ScZnAlO4 (R3m), biaxial ε_∥ = -2%, (0001) plane by MACE-MPA-0 (machine-learned potential) => lowest optical-branch frequency at the BZ center (negative for an imaginary mode) 105.2 cm-1
WTe2 (tungsten telluride), isolated sheet, uniaxial Δa/a_0 = -1.5%, with a the shortest lattice vector by HSE06@PBE (remark: doubtful: the step to a band edge, which was taken from another method's bands, may not hold here) => computed band-gap energy 1.68 eV
Ni2CoAl (P3m1), pressurized to 2.5 GPa by BLYP => net magnetic moment μ 0.45 μ_B/atom
Al2NP (P3m1), biaxial ε_∥ = +1.2%, (0001) plane by PBE => volume per atom 15.7 Å³/atom
NdVO3 (Pm-3m), at 6 GPa by PBEsol => unit-cell parameter a 3.770 angstrom, mass density 7.535 g/cm³, ⟨d_NN⟩ 2.041 angstrom, shortest center-to-vertex distance in the Nd coordination polyhedron 2.666 angstrom, longest Nd–neighbour distance in the first coordination sphere 2.666 angstrom, volumetric strain -2.626 % [experimental value: NdVO3 (Pm-3m) at ambient pressure: a = 3.89 Å (diffraction); NdVO3 (perovskite, Pnma) at ambient pressure: density 6.868 g/cm³ (from unit-cell volume)]
CsCl-type LiAu (Pm-3m) by r2SCAN => density of states within about 0.2 eV of the Fermi energy 0.227 states/eV per atom, mean Fermi speed 11.60 10⁵ m/s
ScCoGa5 (P4/mmm) by WC => density of states within about 0.2 eV of the Fermi energy 0.304 states/eV per atom
CdI2-type hafnium disulphide by PBE+D3(BJ) => elastic constant C33 44.05 GPa, elastic constant C44 12.29 GPa, polycrystalline Poisson's ratio ν (Hill average) 0.211
TiSe (titanium(II) selenide) (P6_3/mmc), +2.4% (0001) biaxial strain, out-of-plane dimension fixed by PBEsol => computed band-gap energy 0.00 eV
Hf4ZrC5 (I4/mmm), biaxial ε_∥ = -0.75%, (001) plane by PET-OMat-S (machine-learned potential) => volume per atom 12.5 Å³/atom
Mg3HgO4 (Cmmm), biaxial ε_∥ = -1.5%, (100) plane by HSE06@PBE => computed band-gap energy 2.22 eV
LaTiNO2 (I2_12_12_1) by PBEsol => computed minimum direct band gap 1.359 eV
Pb2ZrTiO6 (lead zirconate titanate 50/50) (P4mm) by PBEsol (remark: doubtful) => m_e* 0.83 m_e
GeWTe3, sheet by PBEsol => ⟨d_NN⟩ 2.560 angstrom, height difference Δz between the highest and lowest atoms 3.579 angstrom, unit-cell parameter a 6.713 angstrom, average W-site bond length (6 nearest neighbors) 2.783 angstrom
SnSi5C6 (Cm) by PBE => lowest optical-branch frequency at the BZ center (negative for an imaginary mode) 183.9 cm-1
Ba2LaNbO6 (C2/m), biaxial ε_∥ = -0.8%, (010) plane by PBEsol => energy difference ΔE with respect to the unstrained lattice 1.499 meV per atom, half-trace of the in-plane stress tensor (compression negative) -1.909 GPa
Au2PbPSb (Amm2), under uniaxial strain of +2.4% in the [010] direction by r2SCAN => density of states within about 0.2 eV of the Fermi energy 0.351 states/eV per atom
beta-quartz silicon dioxide, under uniaxial strain of -0.75% in the [1-100] direction by BKS (force field) => energy difference ΔE with respect to the unstrained lattice 0.325 meV per atom, uniaxial stress (+ tensile, − compressive) -0.993 GPa
Al2Au (I4/mcm), +0.75% biaxial strain in the (110) plane by EAM (force field) => volume per atom 18.7 Å³/atom [experimental value: unstrained Al2Au (Fm-3m): volume 18.00 Å³/atom (diffraction)]
BiSbTe2 (P3m1), biaxial ε_∥ = -3.6%, (0001) plane by PBE+D3(BJ) => strain along the (0001) plane normal 4.224 %
Ti4NbC2N3 (R3m) by r2SCAN => volume per atom 10.0 Å³/atom
akimotoite (MgSiO3) (R-3), -1% uniaxial strain along [0001] by r2SCAN+rVV10 => energy difference ΔE with respect to the unstrained lattice 0.981 meV per atom, uniaxial stress (+ tensile, − compressive) -3.626 GPa
zinc-blende AlAs (F-43m) by HSE06@PBE => computed minimum direct band gap 2.795 eV [experimental value: smallest direct gap 3.0 eV (approximate)]
Au3In2 (P-3m1) by LDA => density of states within about 0.2 eV of the Fermi energy 0.293 states/eV per atom
Cd2AsBr (R-3m) by LDA => elastic constant C13 41.47 GPa, elastic constant C33 79.42 GPa, elastic constant C44 16.11 GPa, polycrystalline Poisson's ratio ν (Hill average) 0.357, polycrystalline P-wave velocity 3.450 km s⁻¹, transverse sound velocity v_t of the polycrystalline aggregate 1.628 km s⁻¹
CdZnTe2 (P3m1) by r2SCAN => Voigt–Reuss–Hill shear modulus 18.29 GPa, VRH Young's modulus 48.18 GPa, elastic constant C11 67.70 GPa, elastic constant C12 32.86 GPa, elastic constant C13 26.87 GPa
CsAu (caesium auride) (Pm-3m), under uniaxial strain of -0.75% in the [111] direction by HSE06 => computed minimum direct band gap 1.238 eV
WMoSe4, isolated sheet, +2.25% in-plane uniaxial strain perpendicular to the shortest lattice vector, other dimensions fixed by SCAN => electron affinity 4.02 eV
Pt2VPdGe2Si2 (Pm) by PBEsol => net magnetic moment μ 0.14 μ_B/atom
ε-TiH2 (I4/mmm), -0.8% biaxial strain in the (001) plane by r2SCAN => volume per atom 7.1 Å³/atom [experimental value: unstrained TiH2 (I4/mmm): volume 7.25 Å³/atom (diffraction)]
GaN (gallium(III) nitride), biaxial ε_∥ = -0.5%, (0001) plane by PET-OMAD-S (machine-learned potential) => volume per atom 11.3 Å³/atom [experimental value: unstrained GaN (P63mc): volume 11.52 Å³/atom (diffraction)]
SrPbSn2O6 (I4mm) by PBE => formation enthalpy -1.77 eV/atom